| compound | space group | system | method | remark | result | measured |
|---|---|---|---|---|---|---|
| SrNa2S2 | P-3m1 | - | GGA-PBEsol | - | elastic stiffness c33 59.90 GPa; elastic stiffness c44 27.36 GPa; Poisson's ratio (Voigt–Reuss–Hill average) 0.250; speed of sound (longitudinal, polycrystalline) 5.105 km/s; polycrystalline transverse sound velocity 2.948 km/s; Debye temperature Θ$_{D}$ from the average sound velocity 336.8 K | - |
| ordered Cs$_{0.5}$K$_{2.5}$Sb | #156 | - | GGA-PBEsol | - | E$_{form}$ -0.4 eV per atom | - |
| NiCo$_{3}$Ge$_{3}$Si | #146 | - | r²SCAN | - | electronic DOS in a window of about ±0.2 eV centered on the Fermi energy 0.414 states/eV per atom | - |
| Pb2Lu2ZnW2O12 | R-3 | - | HSE | - | calculated electronic band gap 3.7 eV | - |
| C15 ScAl$_{2}$ | - | with the lattice vectors of UAl$_{2}$ | r²SCAN | - | electronic DOS in a window of about ±0.2 eV centered on the Fermi energy 0.592 states/eV per atom | - |
| Cs$_{2}$SnF$_{6}$ (cesium hexafluorostannate) | #225 | - | r²SCAN | - | E$_{form}$ -3.0 eV per atom | - |
| ScHfIrCo | F-43m | +1% biaxial strain in the (110) plane | r²SCAN | - | net spin moment 0.3 μB per atom | - |
| Zr$_{6}$CSb | #148 | - | HISS | - | volume per atom 21 Å3/atom | - |
| MnHgTe$_{2}$ | #166 | parallel spins | HSE | - | net spin moment 0.9 μB per atom | - |
| PbGe$_{2}$Se$_{2}$Te | #156 | - | MACE-MPA-0 (machine-learned potential) | - | G$_{VRH}$ 8.94 GPa; polycrystalline Young's modulus (Hill) 24.48 GPa; elastic stiffness c11 67.19 GPa; elastic stiffness c12 23.46 GPa; elastic stiffness c13 22.68 GPa; elastic stiffness c33 30.92 GPa | - |
| CaAgTe$_{2}$ | #123 | - | HSE | - | electronic DOS in a window of about ±0.2 eV centered on the Fermi energy 0.379 states/eV per atom; avg. Fermi velocity v$_{F}$ 7.138 10⁵ m/s | - |
| C$_{5}$H$_{4}$Br$_{2}$OS$_{2}$ | #15 | - | r2SCAN+D3(BJ) | - | minimum first-shell distance around S 1.737 angstrom; largest S–ligand distance in the first coordination shell 1.770 angstrom | - |
| ZnFe$_{3}$S$_{4}$ | #215 | - | r²SCAN | not the ground state; doubtful | Poisson's ratio (Voigt–Reuss–Hill average) 0.355; speed of sound (longitudinal, polycrystalline) 4.753 km/s; polycrystalline transverse sound velocity 2.252 km/s; Debye temperature Θ$_{D}$ from the average sound velocity 302.0 K | - |
| CdHgOTe | #81 | -0.75% isotropic strain within the (001) plane | MACE-MPA-0+D3(BJ) (machine-learned potential) | - | volume per atom 24 Å3/atom | - |
| CdHfN$_{2}$ | #156 | - | PET-OMAD-S+D3(BJ) (machine-learned potential) | - | G$_{VRH}$ 43.74 GPa; polycrystalline Young's modulus (Hill) 121.7 GPa; elastic stiffness c11 328.4 GPa; elastic stiffness c12 120.2 GPa; elastic stiffness c13 107.3 GPa; elastic stiffness c33 356.2 GPa | - |
| TiSe | Pnma | -1.2% biaxial strain in the (001) plane | r²SCAN | - | volume per atom 17 Å3/atom | unstrained TiSe (Pnma): volume 17.56 Å³/atom (diffraction) |
| BeNa$_{2}$GeS$_{4}$ | #82 | - | GGA-PBEsol | - | electron effective mass 2.32 m0 | - |
| HfTa$_{3}$Zr$_{4}$ | #65 | - | MACE-MPA-0 (machine-learned potential) | - | G$_{VRH}$ 13.79 GPa; polycrystalline Young's modulus (Hill) 39.41 GPa; Poisson's ratio (Voigt–Reuss–Hill average) 0.429; speed of sound (longitudinal, polycrystalline) 3.229 km/s; polycrystalline transverse sound velocity 1.137 km/s; Debye temperature Θ$_{D}$ from the average sound velocity 139.1 K | - |
| MnNi$_{5}$ | #189 | -0.75% isotropic strain within the (0001) plane | mBEEF | - | net spin moment 1.2 μB per atom | - |
| Al2GaSb2As | I4mm | - | rMS-RPBEl | - | volume per atom 22 Å3/atom | - |
| HfZrTaSe$_{6}$ | #146 | - | r2SCAN+D3(BJ) | - | length of lattice vector a 6.341 angstrom; lattice parameter c 18.62 angstrom; density 7.102 g/cm³; nearest-neighbor distance averaged over all atoms 2.619 angstrom | - |
| Lu$_{3}$Si$_{5}$N$_{9}$O | #57 | - | HSE | - | E$_{form}$ -1.6 eV per atom | - |
| WPt$_{5}$ | #123 | - | PBEsol+SOC | - | electronic DOS in a window of about ±0.2 eV centered on the Fermi energy 1.106 states/eV per atom | - |
| Pt$_{2}$Al$_{3}$ | #164 | -2% uniaxial strain parallel to [11$\bar{2}$0] | r²SCAN | - | mean ε$_{trans}$ 0.605 % | - |
| Li$_{6}$PO$_{5}$I | #216 | - | HSE06+BSE | - | lowest direct exciton binding energy 0.755 eV; energy of the first bright exciton 6.195 eV; onset of the high-absorption region (α ≥ 10/μm) 5.975 eV; spectral reflectance at 589 nm 9.130 %; n(589 nm) 1.866 | - |
| GeSe$_{2}$ (germanium diselenide) | #152 | - | GGA-PBEsol | - | hole conductivity effective mass (directional harmonic mean) 0.624 m0 | - |
| Sc2TaC2 | C2/c | - | GGA-PBEsol | - | volume per atom 14 Å3/atom | - |
| TaCoSi | #166 | - | SevenNet-l3i5 (machine-learned potential) | - | G$_{VRH}$ 52.87 GPa; polycrystalline Young's modulus (Hill) 143.8 GPa; elastic stiffness c11 250.4 GPa; elastic stiffness c12 161.7 GPa; elastic stiffness c13 133.5 GPa; elastic stiffness c33 198.5 GPa | - |
| Ni$_{3}$Al$_{5}$ | #12 | +1.5% isotropic strain within the (001) plane | PET-OMat-S (machine-learned potential) | - | E(ε) − E(0) 2.415 meV/atom; mean biaxial stress (tension positive) 1.907 GPa | - |
| Ta$_{2}$Co$_{2}$Al | #127 | +3% equibiaxial strain in (001), other strain components zero | DFT-LDA | - | mean biaxial stress (tension positive) 13.10 GPa | - |
| Mn$_{3}$Co$_{2}$PtRu$_{2}$ | #42 | - | GGA-PBEsol | not the ground state | volume per atom 12 Å3/atom | - |
| KTlBiH | #156 | - | vdW-DF2 | - | calculated electronic band gap 0.0 eV | - |